First-principles data

With r2SCAN+U, we obtain for the gallium vanadium oxide GaV3O8 (Cm) (remark: the magnetic order is undecided) a magnetic moment of 0.2 μ_B/atom.
Calculations on the strontium tin oxide SrSn2O3 (P21/c) with r2SCAN yield a magnetic moment of 0.0 μ_B/atom.
With r2SCAN+U, we obtain for CuMg14CdO16 (Pmmm) a magnetic moment of 0.0 μ_B/atom.
Calculations on Li2Mn3P9O28 (P-1) with r2SCAN+U yield a magnetic moment of 0.0 μ_B/atom.
With r2SCAN+rVV10, we obtain for rock-salt lanthanum phosphide (Fm-3m) a magnetic moment of 0.0 μ_B/atom.
With HSE06, we obtain for the bismuth gold oxide BiAuO2 (C2/c) a magnetic moment of 0.0 μ_B/atom.
Calculations on the bismuth indium oxide BiIn2O5 (C2/c) with r2SCAN (remark: the magnetic order is undecided) yield a magnetic moment of 0.0 μ_B/atom.
With r2SCAN, we obtain for the tantalum niobium gold carbide Ta2Nb2AuC3 (P63/mmc) a magnetic moment of 0.0 μ_B/atom.
Calculations on the scandium ruthenium silicide Sc2RuSi2 (C2/m) with r2SCAN yield a magnetic moment of 0.0 μ_B/atom.
With r2SCAN, we obtain for Na2Lu2B2TeO10 (P21/c) a magnetic moment of 0.0 μ_B/atom.
With r2SCAN, we obtain for the silver mercury tin telluride Ag2HgSnTe4 (I-4) a magnetic moment of 0.0 μ_B/atom.
With HSEsol, we obtain for Ag2HgSnTeS3 (P1) a magnetic moment of 0.0 μ_B/atom.
With r2SCAN+rVV10, we obtain for TlSe-type InGaTe2 a magnetic moment of 0.0 μ_B/atom.
Calculations on the calcium magnesium antimonide CaMg2Sb2 (P-3m1) with r2SCAN yield a magnetic moment of 0.0 μ_B/atom.
With r2SCAN, we obtain for the hafnium iron germanide Hf4Fe4Ge7 (I4/mmm) a magnetic moment of 0.0 μ_B/atom.
With HSE06, we obtain for the lithium rhodium hafnium oxide LiRhHfO4 (Imma) a magnetic moment of 0.0 μ_B/atom.
With r2SCAN, we obtain for 2H-CuFeO2 (P63/mmc) a magnetic moment of 0.0 μ_B/atom. When CuFeO2 (delafossite, rhombohedral, R-3m) is measured, the saturation moment per atom is 1.25 μB (powder, in a saturating field, 8 K, pulsed-field magnetization).
Calculations on the barium zinc oxide BaZn2O3 (Immm) with PBEsol yield a magnetic moment of 0.0 μ_B/atom.
With r2SCAN, we obtain for Ba3(BO3)P (P63/mmc) a magnetic moment of 0.0 μ_B/atom.
With r2SCAN, we obtain for PuNiC2 (Amm2) a magnetic moment of 0.0 μ_B/atom.
With HSE06, we obtain for CuSiON (Pmc21) a magnetic moment of 0.0 μ_B/atom.
Calculations on SrLa4Si3O13 (P63) with r2SCAN yield a magnetic moment of 0.0 μ_B/atom.
With r2SCAN+rVV10, we obtain for Cs4As3 (Cmcm) a magnetic moment of 0.0 μ_B/atom.
With r2SCAN, we obtain for the rubidium thallium niobium oxide RbTl2NbO4 (Imm2) a magnetic moment of 0.0 μ_B/atom.
With optB86b-vdW, we obtain for the titanium silicide Ti3Si2 (P4/mbm) a magnetic moment of 0.0 μ_B/atom.
Calculations on the hafnium vanadium phosphide HfVP (Pnma) with r2SCAN yield a magnetic moment of 0.0 μ_B/atom.
Calculations on RaGe7N10 (Pc) with r2SCAN yield a magnetic moment of 0.0 μ_B/atom.
Calculations on the thorium platinum germanide ThPt2Ge2 (P4/nmm) with r2SCAN yield a magnetic moment of 0.0 μ_B/atom.
With r2SCAN, we obtain for layered perovskite strontium pyroniobate (Cmc21) a magnetic moment of 0.0 μ_B/atom.
Calculations on the neodymium bismuth oxide Nd2BiO2 (I4/mmm) with PBEsol (remark: 4f moments left out) yield a magnetic moment of 0.0 μ_B/atom.
Calculations on CsCl-type TbMg with r2SCAN (remark: 4f moments left out) yield a magnetic moment of 0.0 μ_B/atom.
Calculations on gadolinium indate (GdInO3) (Pnma) with r2SCAN (remark: the magnetic order is undecided) yield a magnetic moment of 0.0 μ_B/atom.